Q: What does AM05 give for YAlSbAsO8 [I-4m2] (on the lattice of YScSbAsO8)?
A: The computed Eg is 1.3 eV.

Task: estimate the PBEsol result for MgTiRu2 [P4/mmm].
Answer: orientation-averaged ρλ product 6.969 10⁻¹⁶ Ω m², basal-plane resistivity scaling figure of merit (ρ0λ) 7.558 10⁻¹⁶ Ω m², ρλ along the c-axis 6.030 10⁻¹⁶ Ω m², VRH Poisson's ratio 0.295, aggregate compressional wave velocity VP 5.822 km s⁻¹ and speed of sound (shear waves, polycrystal) 3.137 km s⁻¹

Q: What does HSE06 give for Mo3Ta2W [Cmm2]?
A: The ΘD (elastic) is 352.1 K.

Task: estimate the PBEsol result for BaCaBeSb2 [Cmc21] (+1.6% biaxial strain in the (100) plane, other dimensions held) (remark: doubtful: the gap is so narrow that the bands may be crossed or inverted).
Answer: computed Eg 0.1 eV

Task: estimate the r²SCAN+D3(BJ) result for S3Se5W4 [P3m1] (+2.4% isotropic strain within the (0001) plane) (remark: without LO-TO splitting).
Answer: top zone-centre optical mode 411 cm^-1

Q: What does r2SCAN give for zinc-blende AlP [F-43m]?
A: The lattice constant a is 5.472 Å, the D_calc is 2.349 g/cc, the average nearest-neighbor distance is 2.370 Å, the minimum distance from P to its nearest neighbors is 2.370 Å and the longest P bond length in the first coordination shell is 2.370 Å.
Measurements on it find a = 5.467 Å (300 K) and a density of 2.4 g/cm³ (cubic, 300 K).

Task: estimate the LDA result for AgLi2LaP2 [P-3m1] (-3% uniaxial strain along [0001]).
Answer: V/N 17 Å³/atom

Task: estimate the r2SCAN result for anti-ReO3 Cu3N (remark: without LO-TO splitting).
Answer: top zone-centre optical mode 669 cm^-1
As measured, Cu3N (cubic anti-ReO3, Pm-3m) has a highest zone-centre phonon of 629.1 cm⁻¹ (film, FTIR reflectivity and transmissivity).

Task: estimate the PBEsol result for HgSnSe [P3m1].
Answer: elastic stiffness coefficient c44 18.28 GPa, VRH Poisson's ratio 0.309, aggregate compressional wave velocity VP 2.328 km s⁻¹, speed of sound (shear waves, polycrystal) 1.224 km s⁻¹ and ΘD (elastic) 137.1 K

Q: What does PBEsol give for Ag6AlIn [P4/mmm] (remark: without LO-TO splitting)?
A: The top zone-centre optical mode is 203 cm^-1.

Task: estimate the HSE06+D3 result for orthorhombic S2Si [Ibam] (-1.5% [100] uniaxial strain).
Answer: longest Si bond length in the first coordination shell 2.125 Å

Task: estimate the r²SCAN+D3(BJ) result for ScInSb2Se2Te4 [Pm].
Answer: V/N 30 Å³/atom

Task: estimate the BEEF-vdW result for Br3InSn [C2/m].
Answer: V/N 39 Å³/atom

Task: estimate the r²SCAN+SOC result for Ga2PSb [P3m1] (uniaxial ε_[1-100] = +1%, ε⊥ = 0).
Answer: D(E) averaged from about 0.2 eV below to about 0.2 eV above EF 0.024 states/eV per atom

Task: estimate the PBEsol result for Cl3FHg2Tl4 [C222].
Answer: V/N 31 Å³/atom

Task: estimate the r²SCAN+rVV10 result for FLi [I4/mmm].
Answer: lowest zone-center optical phonon frequency (negative if imaginary) 183.1 cm^-1

Q: What does PBEsol give for BaMg3O4 [Pm-3m] (remark: doubtful: the cell and its end members may not have kept one structure)?
A: The ΔH_mix relative to MgO (Fm-3m) and BaO (Fm-3m) is 629.2 meV per atom.

Q: What does r2SCAN give for Na2NbO4Rb [I-42m]?
A: The lowest zone-center optical phonon frequency (negative if imaginary) is 105.8 cm^-1, the direction-averaged optical dielectric constant is 2.733, the direction-averaged n(0) is 1.653 and the optical birefringence (extraordinary minus ordinary) is 0.015.

Q: What does HSE06 give for CNNb2Ta2 [P3m1] (+1% isotropic strain within the (0001) plane)?
A: The V/N is 14 Å³/atom.

Task: estimate the PBEsol result for O3Sr [Aea2].
Answer: V/N 14 Å³/atom

Q: What does Stillinger-Weber (force field) give for Hg2S2Te3Zn3 [Imm2] (+1% [100] uniaxial strain)?
A: The V/N is 27 Å³/atom.

Task: estimate the MS-B86bl result for Ca2Ge2NiRu [P-4m2].
Answer: V/N 20 Å³/atom

Task: estimate the PBEsol result for AlGaTe3 [R3c].
Answer: formation enthalpy -0.2 eV/atom

Task: estimate the LMBJ result for RbYSSe [R3m].
Answer: harmonic mean of the directional hole effective masses 0.726 mₑ